optB88-vdW predicts that zincite (OZn) (remark: without LO-TO splitting) has a maximum zone-center phonon frequency (no LO-TO splitting) of 550 cm⁻¹. Experiment gives it a highest zone-centre phonon of 551.7 cm⁻¹ (single crystal, 10 K, inelastic neutron scattering). PBEsol gives BiPTl2 (I-42d, tetragonal) (remark: without LO-TO splitting) a maximum zone-center phonon frequency (no LO-TO splitting) of 266 cm⁻¹. r2SCAN predicts that ilmenite-type MgO3Si (remark: without LO-TO splitting) has a maximum zone-center phonon frequency (no LO-TO splitting) of 797 cm⁻¹. Experimentally, it has a highest zone-centre phonon of 802 cm⁻¹ (powder, 293 K, Raman spectroscopy). PET-OMat-S (machine-learned potential) gives CaNiP2Pd (I-4m2, tetragonal) (uniaxial strain ∥ [001]: +1.2%) (remark: without LO-TO splitting) a maximum zone-center phonon frequency (no LO-TO splitting) of 367 cm⁻¹. rVV10 gives Hf2S4Se2Sn (P-3m1, trigonal) ([0001], [1-100] shear strain component = +1.8%) (remark: without LO-TO splitting) a maximum zone-center phonon frequency (no LO-TO splitting) of 308 cm⁻¹. BEEF-vdW predicts that ordered Cd0.4Hg0.4Zn0.2Se (R3m, rhombohedral) (biaxial ε_∥ = +2.4%, (10-10) plane) (remark: without LO-TO splitting) has a maximum zone-center phonon frequency (no LO-TO splitting) of 191 cm⁻¹. r2SCAN predicts that scheelite-type CaMoO4 (biaxial ε_∥ = -1%, (001) plane) (remark: without LO-TO splitting) has a maximum zone-center phonon frequency (no LO-TO splitting) of 899 cm⁻¹. When unstrained CaMoO4 (I41/a) is measured, the highest zone-centre phonon is 877 cm⁻¹ (Raman spectroscopy). r2SCAN+D3(BJ) gives Br6F3Lu2Y (C2/m, monoclinic) (uniaxial strain ∥ [001]: -1%) (remark: without LO-TO splitting) a maximum zone-center phonon frequency (no LO-TO splitting) of 523 cm⁻¹. rVV10 gives InGaSe2 (P3m1) (at 1 GPa) (remark: without LO-TO splitting) a maximum zone-center phonon frequency (no LO-TO splitting) of 254 cm⁻¹. r2SCAN+D3(BJ) gives CH2N4 (P1) (at 2 GPa) (remark: without LO-TO splitting) a maximum zone-center phonon frequency (no LO-TO splitting) of 3317 cm⁻¹. r2SCAN gives NbO6ScSr2 (Fm-3m, cubic) (at the lattice parameters of Ba2ScNbO6) (remark: without LO-TO splitting) a maximum zone-center phonon frequency (no LO-TO splitting) of 799 cm⁻¹. PET-OMAD-S+D3(BJ) (machine-learned potential) gives Au2HgCl2Br2 (C2) (remark: without LO-TO splitting) a maximum zone-center phonon frequency (no LO-TO splitting) of 316 cm⁻¹. MACE-MPA-0+D3(BJ) (machine-learned potential) gives As2OSe2 (C2/m, monoclinic) (remark: without LO-TO splitting) a maximum zone-center phonon frequency (no LO-TO splitting) of 564 cm⁻¹. r2SCAN gives Ba3Bi2 (P-3m1, trigonal) (remark: without LO-TO splitting) a maximum zone-center phonon frequency (no LO-TO splitting) of 96 cm⁻¹. r2SCAN predicts that In3GaAs4 (P-4m2) (on the lattice of In3GaSb4) (remark: without LO-TO splitting) has a maximum zone-center phonon frequency (no LO-TO splitting) of 193 cm⁻¹. PET-OMat-S (machine-learned potential) predicts that Cu2InTa (Fm-3m, cubic) (remark: without LO-TO splitting) has a maximum zone-center phonon frequency (no LO-TO splitting) of 174 cm⁻¹.